| Formula | Symmetry | Case | Functional | Result | experiment |
|---|---|---|---|---|---|
| Pd2Au | Immm | - | PBEsol | a-axis lattice constant 2.793 Å; unit-cell parameter b 3.928 Å; lattice parameter c 8.388 Å | - |
| HfSSe | P3m1 | - | PBE+D3(BJ) | a-axis lattice constant 3.656 Å; lattice parameter c 5.928 Å | - |
| SiGe | Amm2 | Ga substituting for Si (next to 4 Ge), under -1.2% of biaxial strain in the (100) plane ({110} on the underlying cubic axes), 1 in 16 | PBE | a-axis lattice constant 4.005 Å; unit-cell parameter b 7.839 Å; lattice parameter c 11.08 Å; average distance from the impurity site to the 4 nearest atoms 2.440 Å; relative change in mean atomic volume 0.182 % | - |
| As2InTi | P3m1 | - | PBE | a-axis lattice constant 4.217 Å; lattice parameter c 7.026 Å; mass per unit volume 4.797 g/cm³; mean NN distance 2.549 Å; smallest interatomic separation 2.492 Å | - |
| WMoS4 | P-6m2 | V substituting for Mo, 25% V | PBE+D3(BJ) | a-axis lattice constant 3.157 Å; lattice parameter c 11.93 Å; average distance from the impurity site to the 6 nearest atoms 2.344 Å; relative change in mean atomic volume -1.123 % | - |
| Cd6SSe3Te2 | P3m1 | Br substitutional on Te (site 2 of 2), 1 in every 6 substituted | r2SCAN | a-axis lattice constant 4.417 Å; lattice parameter c 21.73 Å; average distance from the impurity site to the 4 nearest atoms 2.938 Å; relative change in mean atomic volume 0.790 % | - |
| InGa2Al2Sb5 | Cm | - | PBE | a-axis lattice constant 7.721 Å; unit-cell parameter b 4.458 Å; lattice parameter c 18.38 Å | - |
| wurtzite lithium bromide | - | - | r2SCAN | a-axis lattice constant 4.141 Å; lattice parameter c 6.673 Å | - |
| ordered AlAs0.5Sb0.5 | R3m | - | PBE | a-axis lattice constant 4.227 Å; lattice parameter c 20.74 Å; mass per unit volume 3.890 g/cm³; mean NN distance 2.541 Å; smallest interatomic separation 2.489 Å | - |
| ordered Hg0.5Zn0.5Te | P-4m2 | Bi substitutional on Te, x_Bi = 12.5% | PBEsol | a-axis lattice constant 4.411 Å; lattice parameter c 6.423 Å; average distance from the impurity site to the 4 nearest atoms 2.732 Å; relative change in mean atomic volume 0.450 % | - |
| rocksalt lead selenide | - | - | PBE | a-axis lattice constant 6.208 Å; mass per unit volume 7.945 g/cm³; mean NN distance 3.104 Å; smallest interatomic separation 3.104 Å | a = 6.12 Å (cF8), density = 8.15 g/cm³ (300 K) |
| CuORb | I4/mmm | - | PBEsol | a-axis lattice constant 9.379 Å; lattice parameter c 5.768 Å | a = 9.541, c = 5.812 Å (diffraction) |
| AlCNb2 | R-3m | P substitutional on C, 1 in every 7 substituted | PBE | a-axis lattice constant 3.173 Å; lattice parameter c 21.15 Å; average distance from the impurity site to the 6 nearest atoms 2.349 Å; relative change in mean atomic volume 3.045 % | - |
| C15 ScIr2 | Fd-3m | Ti substituting for Sc, 1 in 8 | PBEsol | a-axis lattice constant 7.314 Å; average distance from the impurity site to the 16 nearest atoms 3.038 Å; relative change in mean atomic volume -0.622 % | - |
| ordered Sb2Se1.5Te1.5 | P-1 | Pb substitutional on Sb (site 2 of 2), 1 in every 12 substituted | rev-vdW-DF2 | a-axis lattice constant 4.189 Å; unit-cell parameter b 7.242 Å; lattice parameter c 10.20 Å; average distance from the impurity site to the 6 nearest atoms 3.135 Å; relative change in mean atomic volume 0.247 % | - |
| Mg3Zn2O5 | C2/m | - | PBEsol | a-axis lattice constant 9.913 Å; unit-cell parameter b 3.000 Å; lattice parameter c 7.335 Å; mass per unit volume 4.963 g/cm³; mean NN distance 2.106 Å; lattice parameter β (conventional cell) 119.5 ° | - |
| As2In3N | Imm2 | - | PBEsol | a-axis lattice constant 4.025 Å; unit-cell parameter b 12.23 Å; lattice parameter c 5.656 Å; mass per unit volume 6.063 g/cm³; mean NN distance 2.329 Å; smallest interatomic separation 2.165 Å | - |
| ordered Hf0.5Zr0.5S2 | C2/m | - | PBE+D3(BJ) | a-axis lattice constant 13.06 Å; unit-cell parameter b 3.620 Å; lattice parameter c 6.265 Å; mass per unit volume 5.085 g/cm³; mean NN distance 2.543 Å; lattice parameter β (conventional cell) 118.7 ° | - |
| AsBa2Br2K | Amm2 | Lu substitutional on Ba, 1 in every 8 substituted | PBE | a-axis lattice constant 12.58 Å; unit-cell parameter b 4.598 Å; lattice parameter c 7.963 Å; average distance from the impurity site to the 7 nearest atoms 3.385 Å; relative change in mean atomic volume -2.172 % | - |
| tetragonal tungsten disilicide | I4/mmm | Mn substitutional on W, 1 in every 9 substituted | PBE | a-axis lattice constant 3.218 Å; lattice parameter c 7.829 Å; average distance from the impurity site to the 10 nearest atoms 2.587 Å; relative change in mean atomic volume -1.213 % | - |
| Cu2HfP2 | P-3m1 | - | PBEsol | a-axis lattice constant 3.770 Å; lattice parameter c 6.084 Å; mass per unit volume 8.151 g/cm³; mean NN distance 2.357 Å; smallest interatomic separation 2.284 Å | a = 3.799, c = 6.16 Å (powder) |
| rhombohedral boron carbide | R-3m | Si substitutional on B (next to 5 B and 1 C), x_Si = 2.08% | PBEsol | a-axis lattice constant 5.650 Å; lattice parameter c 12.14 Å; average distance from the impurity site to the 6 nearest atoms 1.952 Å; relative change in mean atomic volume 1.872 % | - |
| cubic gallium phosphide | - | Sb substitutional on P, 1 in every 27 substituted | r2SCAN | a-axis lattice constant 5.477 Å; average distance from the impurity site to the 4 nearest atoms 2.544 Å; relative change in mean atomic volume 1.387 % | - |
| CaGe2Pd2 | I4/mmm | Ga substitutional on Ge, x_Ga = 25% | PBE | a-axis lattice constant 4.346 Å; lattice parameter c 10.23 Å; average distance from the impurity site to the 5 nearest atoms 2.541 Å; relative change in mean atomic volume 0.133 % | - |